Simulation summary

formula  space group  case  theory  remark  result  expt.
Sc3Sb2Se  No. 71  -1.2% uniaxial strain parallel to [100]  r2SCAN  -  density of states within about 0.2 eV of the Fermi energy 0.366 states/eV per atom; E_strain 1.029 meV per atom; uniaxial tensile stress (negative in compression) -1.197 GPa  -
argutite (GeO2)  -  under +3.6% shear between [001] and [100]  DSH  -  calculated Eg^dir 5.117 eV  unstrained GeO2 (rutile, P42/mnm): band gap = 4.6 eV
Rb2TaNbS6  No. 44  -  HISS+SOC  doubtful: the cells may differ in a second way, such as a distortion that only some of them made, so their differences needn't come from the stated change  V/N 27.3 A^3/atom  -
CaLa2ZrO6  No. 146  in the unit cell of SrLa2ZrO6  DD-RSH-CAM  -  calculated Eg^dir 7.329 eV  -
Ni3Si  Pm-3m  -  SCAN  -  V/N 10.3 A^3/atom  -
Fr2K2OCl2  I4/mmm  -  optPBE-vdW  -  elastic tensor component C33 27.33 GPa; elastic tensor component C44 0.55 GPa; Poisson's ratio (Hill) 0.367  -
LiSrZrAu  F-43m  -  PBEsol  -  formation enthalpy 0.04 eV per atom  -
Au4Se4IBr3  No. 1  -  HLE16  -  calculated Eg^dir 0.598 eV  -
Ga8TeSe7  P3m1  -0.75% uniaxial strain along [11-20]  PET-MAD-S 1.6+D3(BJ) (machine-learned potential)  without LO-TO splitting  highest-frequency Γ mode without LO–TO splitting 309 cm^-1  -
TaNbCrRu  No. 99  -  r²SCAN+rVV10  -  calculated bandgap energy 0.00 eV  -
InAl3P3Sb  P3m1  -  MACE-MPA-0 (machine-learned potential)  -  V/N 24.3 A^3/atom  -
SiGe  No. 51  -  HSEsol  -  calculated bandgap energy 0.85 eV  Si0.5Ge0.5 (alloy, amorphous): optical gap = 1.45 eV (film, hydrogenated a-Si,Ge:H, about 50 at.% Ge, glow discharge, Tauc plot)
ZrTaHf2  Fm-3m  -  PBEsol  -  formation enthalpy 0.16 eV per atom  -
TaVMoS6  P3m1  -  rVV10  -  total magnetic moment per atom 0.10 μ_B/atom  -
CsLaPbF6  No. 143  -  r2SCAN  -  length of lattice vector a 6.812 Å; c-axis lattice parameter 3.838 Å; ρ_calc 6.384 g/cm^3; average distance from each atom to its closest neighbor 2.494 Å  -
FeGa3  No. 136  -  r2SCAN  -  V/N 15.5 A^3/atom  volume = 16.07 Å³/atom (diffraction)
CaAuP  No. 194  -  PBEsol  -  ρ_calc 7.318 g/cm^3; average distance from each atom to its closest neighbor 2.672 Å; length of lattice vector a 4.230 Å; c-axis lattice parameter 7.849 Å; ⟨dNN⟩ (P site, 3-fold coordination) 2.442 Å  a = 4.245, c = 7.87 Å (diffraction)
Ga3P2Sb  No. 119  +1.6% equibiaxial strain in (001)  PET-OMat-S (machine-learned potential)  -  κl,avg (300 K) 19.30 W m-1 K-1; lattice thermal conductivity κ⊥ (normal to c) at 300 K 22.53 W m-1 K-1; average κL at 300 K (isotopically pure) 19.88 W m-1 K-1  -
Ba4Te3S  No. 221  -  B1WC  -  calculated bandgap energy 2.53 eV  -
Ga3TeSe2  Cm  +1% biaxial strain in the (001) plane  r²SCAN+D3(BJ)  -  V/N 27.1 A^3/atom  -
In3AsS3  No. 8  +3% uniaxial strain parallel to [001]  MACE-MPA-0+D3(BJ) (machine-learned potential)  -  lowest zone-center optical phonon frequency (negative if imaginary) 33.54 cm^-1  -
HfPdCu  No. 129  -  PBEsol  -  formation enthalpy -0.52 eV per atom  -
Fe2Co3Si  No. 164  -  SevenNet-l3i5 (machine-learned potential)  -  B0 265 GPa  -
TiNb2Al9  No. 69  -  r2SCAN  -  formation enthalpy -0.47 eV per atom  -